Computed values

At the HSE06 level, Ba2ZnPBi (space group Cmc2_1, no. 36) shows a calculated band gap of 0.0 eV.

At the GW (G0W0 from HSE06) level, CuCdAlS3 (space group Cm, no. 8) shows a calculated band gap of 1.9 eV.

According to PET-MAD-S 1.6 (machine-learned potential), B5P2AsSb2 (space group R3m, no. 160) has a shear modulus (Hill average) of 109.1 GPa, a Young's modulus (Hill average) of 257.0 GPa, an elastic constant C11 of 286.1 GPa, an elastic constant C12 of 63.59 GPa, an elastic constant C13 of 40.94 GPa and an elastic constant C33 of 332.6 GPa.

According to PBEsol, Pt4Ag3Sn (space group I4/mmm) (+2.4% biaxial strain in the (110) plane, other dimensions held) (remark: doubtful: the k-mesh, or the interpolation on it, may be too coarse) has a density of states within about 0.2 eV of the Fermi level of 0.369 states/eV per atom.

At the PBEsol level, Y2FeO4 (space group I4/mmm, no. 139) (at 4 GPa) shows a net moment of 0.4 μB per atom.

According to SevenNet-0 (machine-learned potential), Sr2Ti2P2OF2 (space group I4/mmm, no. 139) has a volume of 16 Å³ per atom.

According to HSE12, Ca2BiInS5 (space group Cmc2_1, no. 36) has a calculated smallest direct gap of 3.081 eV.

At the MACE-MPA-0 (machine-learned potential) level, Mn2FeCo4Ni5 (space group Pmm2, no. 25) shows a shear modulus (Hill average) of 96.52 GPa, a Young's modulus (Hill average) of 245.5 GPa, a Poisson's ratio (Hill average) of 0.272, a longitudinal speed of sound in a polycrystal of 6.024 km/s, a transverse speed of sound in a polycrystal of 3.374 km/s and an elastic Debye temperature of 497.6 K.

According to PBEsol, TaW2N3 (space group R32, no. 155) has an energy of formation of -0.6 eV per atom.

According to PBEsol+DMFT, TiCuAgF8 (space group P3m1, no. 156) (at 8 GPa) has a calculated band gap of 0.0 eV.

At the HSE06+D3 level, C7H9N (space group Fdd2, no. 43) (at 1 GPa) shows a lattice constant a of 13.31 Å, a lattice constant b of 14.20 Å, a lattice constant c of 6.077 Å, a density of 1.239 g/cm³, a mean distance to the nearest neighbour of 1.130 Å and a shortest distance from H to its first shell of neighbours of 1.081 Å. Experiment gives C7H9N (Fdd2) a = 13.782, b = 14.805, c = 6.317 Å (120 K, diffraction, on the paper's own axes).

According to PBEsol, Hf3Cr2C2N3 (space group R3m, no. 160) (on the lattice of Ti3Cr2C2N3) (remark: doubtful) has a net moment of 0.0 μB per atom.

According to r2SCAN+D3(BJ), C28H20N2O2S2 (space group P21/c) has a calculated band gap of 1.3 eV.

According to PBEsol, FeCoMnNi (space group P2/m) (remark: not the ground state) has a density of states within about 0.2 eV of the Fermi level of 1.401 states/eV per atom, a mean Fermi velocity of 2.322 10⁵ m/s, a spin polarisation near the Fermi level of 40.70 % and a largest spin moment on one atom of 2.017 μB.

At the HSE06 level, BeHg2Se2Te (space group P3m1, no. 156) shows a calculated smallest direct gap of 0.603 eV and a hole mass (harmonic mean over directions) of 0.144 m_e.

At the PBEsol+DMFT level, ZnCoS2 (space group P-4m2, no. 115) (on the lattice of ZnCoSe2) shows a largest lasting moment of a d shell in the paramagnet of 2.819 μB and a largest instantaneous moment of a d shell of 2.857 μB.